Calculated properties

HISS predicts that CrSe₂ (space group R3̄m) has a magnetic moment per atom of 0.8 Bohr magnetons per atom. HSE06 hybrid DFT predicts that La2SSeH2 (space group P-3m1) has a calculated band gap of 2.9 eV. HISS predicts that KLaSe2 (space group R-3m) (on the lattice of KSmSe2) has a calculated minimum direct band gap of 3.568 eV. r²SCAN+rVV10+SOC gives LaPdPb₂Si (space group I4mm) a V/N of 24 Å3/atom. DFT-LDA gives LaYO₂Te (space group I4mm) a hole effective mass (harmonic mean over directions) of 0.446 m_0. DFT (PBEsol) predicts that TiSiC₂ (space group Pmn2₁) has a ΔE_f of -0.1 eV/atom. DFT (PBEsol) gives AuSn₂Bi₃ (space group Cc) a ΔE_f of 0.1 eV/atom. DFT-LDA gives CsCl-type KH (+2.4% equibiaxial strain in (001)) a strain energy per atom of 3.669 meV/atom and an avg. in-plane stress (+ = tension) of 1.372 GPa. HSE06+D3 gives AlSeI (space group C2/m) a V/N of 34 Å3/atom. DFT (PBEsol) predicts that BaSnTe₂ (space group P4/mmm) has a bulk modulus B_0 of 37 GPa. HSE06+D3(BJ) gives SiP (space group P-3m1) a calculated band gap of 0.8 eV. Experimentally, SiP (Cmc21) has a band gap of 1.71 eV. DD-r²SCANH gives Ag₂PbCdCl₆ (space group R3) a calculated band gap of 5.2 eV. PET-MAD-S 1.6+D3(BJ) (machine-learned potential) predicts that ordered MoS₁.₇₅Se₀.₂₅ (space group Cm) (remark: without LO-TO splitting) has a highest Γ-point phonon frequency of 439 1/cm. HSE06 hybrid DFT gives YZr₃Al₈ (space group P3m1) a ΔE_f of -0.6 eV/atom. DFT (PBEsol) predicts that YIr₂Al₃ (space group P6/mmm) (remark: without LO-TO splitting) has a highest Γ-point phonon frequency of 492 1/cm. HISS+SOC gives LaSc2In2N5 (space group Imm2) (on the lattice of YSc2In2N5) a calculated minimum direct band gap of 2.377 eV. AM05 predicts that L12 Ag₃In (+1% uniaxial deformation along [111]) has a density of states within about 0.2 eV of the Fermi energy of 0.295 states/eV per atom and an average v_F of 12.20 10⁵ m/s. DFT (PBEsol) predicts that CdMg₂Se₂Te (space group Cmc2₁) has a hole effective mass (harmonic mean over directions) of 0.424 m_0, a VRH shear modulus G of 13.65 GPa, an aggregate Young's modulus Y (VRH) of 37.16 GPa, an isotropic Poisson ratio (VRH) of 0.361 and a longitudinal wave velocity of the polycrystalline aggregate of 3.828 km s⁻¹. DFT (PBEsol) predicts that BaSrIn₂O₆ (space group Fm3̄m) has a speed of sound (shear waves, polycrystal) of 2.834 km s⁻¹ and an elastic-constant Debye temperature T_D of 386.3 K. vdW-DF predicts that Cd₃HgS₃Te (space group R3m) has a bulk modulus B_0 of 49 GPa. r²SCAN+rVV10 predicts that Sc2S (space group P63/mmc) has a V/N of 21 Å3/atom. DFT (PBEsol) gives Rb2CaCl4 (space group I4/mmm) an average high-frequency dielectric constant of 2.533, a long-wavelength index of refraction (isotropic average) of 1.592 and a birefringence Δn (n_e − n_o) of 0.001. HSE06 hybrid DFT gives ordered W₀.₅Mo₀.₅Rh (space group P4/mmm) an elastic-constant Debye temperature T_D of 481.0 K. DFT (PBEsol) predicts that YScO₂ (space group R3̄m) has a V/N of 16 Å3/atom.